Computed values

AlNaTe₃ (Pnma), temperature: 600, bands: hse06, carriers: electrons, doping: 19 | AMSET without the carriers' screening of phonons (r²SCAN's bands fitted to HSE06's, with spin-orbit coupling) | mobility of electrons at 600 K by AMSET: 15 cm²/(V s) | mobility of electrons at 600 K by AMSET along the second-best axis: 7 cm²/(V s) | share of polar phonons in the pure crystal's scattering of electrons at 600 K: 93 % | rate at which polar phonons scatter electrons in the pure crystal at 600 K: 165.1 per ps | mobility with 10¹⁹ electrons per cm³ at 600 K by AMSET: 12 cm²/(V s) | conductivity with 10¹⁹ electrons per cm³ at 600 K by AMSET: 19 S/cm
KNaAl2Te4 (P4/mcc), (100) surface | r²SCAN+rVV10 | surface energy: 0.29 J/m²
CaMg (Pm-3m), spin-orbit: if heavy | r²SCAN | resistivity at 300 K of a square wire 8 nm wide in r2SCAN, with any correction for spin-orbit coupling: 16.8 μΩ cm | product of density and phonon-limited resistivity at 300 K: 14.5 μΩ cm g/cm³
Be₂SiC₂ (P-4m2) | HSE06 | calculated least direct gap: 1.79 eV
SrIr2As2 (I4/mmm) | r²SCAN | formation energy: -0.70 eV per atom
CuNi₃Co₃Si₁₄ (R3) | r²SCAN | formation energy: -0.34 eV per atom
Ga₂OF₄(01-14) surface (P-3c1) | r²SCAN | surface energy: 0.79 J/m²
Al₂TeO₆ (P-31m) | HSE06 | calculated band gap: 3.60 eV
MgLi₃GeP₃(11-2) surface (Cc) | r²SCAN | surface energy: 0.68 J/m²
Mg2SiO4 (Fd-3m), (100) surface | r²SCAN | ionization potential: 7.74 eV
Hg2WO4 (C2/c) | r²SCANh | net magnetic moment: 0.00 μB per atom
TaInPtO₆ (P4₂nm) | DD-r²SCANH with spin-orbit coupling | excess of the least direct gap over the band gap by DD-r2SCANH: 0.24 eV
VTi₇Mg₄O₁₆ (R-3m) | r²SCAN | calculated band gap: 0.00 eV
Au2InGaTe4 (I222), (010) surface | r²SCAN | surface energy: 0.07 J/m²
magnesium gallate (MgGa₂O₄) (Fd-3m), temperature: 300, mass of: Ga, mass: 52.0 | Boltzmann equation in PET-OMat, on a structure that the potential relaxed and DFT didn't, with Ga's mass set to 52 | mean lattice thermal conductivity at 300 K by the Boltzmann equation in a learned potential, with one element's mass changed: 18.67 W/(m K) | lattice thermal conductivity in its best direction at 300 K by the Boltzmann equation in a learned potential, with one element's mass changed: 18.67 W/(m K) | lattice thermal conductivity in its worst direction at 300 K by the Boltzmann equation in a learned potential, with one element's mass changed: 18.67 W/(m K) | ratio of the best direction's lattice thermal conductivity to the worst's at 300 K by the Boltzmann equation in a learned potential, with one element's mass changed: 1.00 | mean lattice thermal conductivity with one isotope of each element at 300 K by the Boltzmann equation in a learned potential, with one element's mass changed: 18.90 W/(m K) | mean width of the phonons, as a share of their frequency, at 300 K by the Boltzmann equation in a learned potential, with one element's mass changed: 1.50 %
Sn₄InSr(021) surface (Cmmm) | PBEsol (remark: perhaps lowered by a distortion) | surface energy: 0.43 J/m²
LaSbSe(201) surface (P4/nmm) | r²SCAN+rVV10 | surface energy: 0.77 J/m²
Ba3Ca2Co2N4 (Pccn), temperature: 300 | Boltzmann equation in PET-OMat, on a structure that the potential relaxed and DFT didn't | mean lattice thermal conductivity at 300 K by the Boltzmann equation in a learned potential: 1.08 W/(m K) | lattice thermal conductivity in its best direction at 300 K by the Boltzmann equation in a learned potential: 1.28 W/(m K) | lattice thermal conductivity in its worst direction at 300 K by the Boltzmann equation in a learned potential: 0.97 W/(m K) | ratio of the best direction's lattice thermal conductivity to the worst's at 300 K by the Boltzmann equation in a learned potential: 1.31 | mean lattice thermal conductivity with one isotope of each element at 300 K by the Boltzmann equation in a learned potential: 1.08 W/(m K) | mean width of the phonons, as a share of their frequency, at 300 K by the Boltzmann equation in a learned potential: 4.34 %
stannic oxide (SnO₂) (I-43m) | r²SCAN+rVV10 | shear modulus: 5 GPa | Young's modulus: 14 GPa [experiment: SnO2 (P42/mnm): shear modulus = 101 GPa (single crystal, Voigt-Reuss-Hill average of ultrasonic elastic constants), Young's modulus = 233 GPa]
InPbSeI (Pmn2₁) | r²SCAN+rVV10 | formation energy: -0.55 eV per atom
Ta₃Sr₂NaO₉ (P-3c1) | r²SCAN | density: 7.68 g/cm³ | energy above competing phases: 24 meV/atom | cohesive energy: 6.68 eV/atom | states at Fermi level: 0.19 per eV per atom
LiGaAl2O5 (Ima2) | r²SCAN (remark: without LO-TO splitting) | highest zone-center phonon frequency: 890 cm⁻¹
ZnCo₇B₄(113) surface (Amm2) | r²SCAN | surface energy: 2.44 J/m²
Re₄VTa₅ (P4/mmm) | PBEsol | calculated band gap: 0.00 eV
HgNbO3 (P41212) | r²SCAN | calculated least direct gap: 3.13 eV
PtPdOs₂Zr₂Hf₂Sb₄ (Pmm2) | r²SCAN with the gap of HSE06, with independent particles | film's extinction coefficient k at 365 nm: 2.73 | film's refractive index n at 365 nm: 4.17
Y₄Ca₂Te₅Cl₂ (R-3m) | r²SCAN+rVV10 | net magnetic moment: 0.00 μB per atom
NbInO₃ (R-3) | r²SCANh | formation energy: -2.30 eV per atom
ordered Ba₀.₂Sr₀.₈O (C2/m) | r²SCAN | volume: 18.0 Å³ per atom
SnAl₄BaTe₈ (C2) | HSE06 | calculated least direct gap: 2.47 eV | calculated band gap with spin-orbit coupling: 1.97 eV
Y₃Pb₂SbTe₈ (C2/m) | r²SCAN+rVV10 | net magnetic moment: 0.00 μB per atom
BaSrRuH6 (F-43m) | HSE06 | calculated band gap: 3.39 eV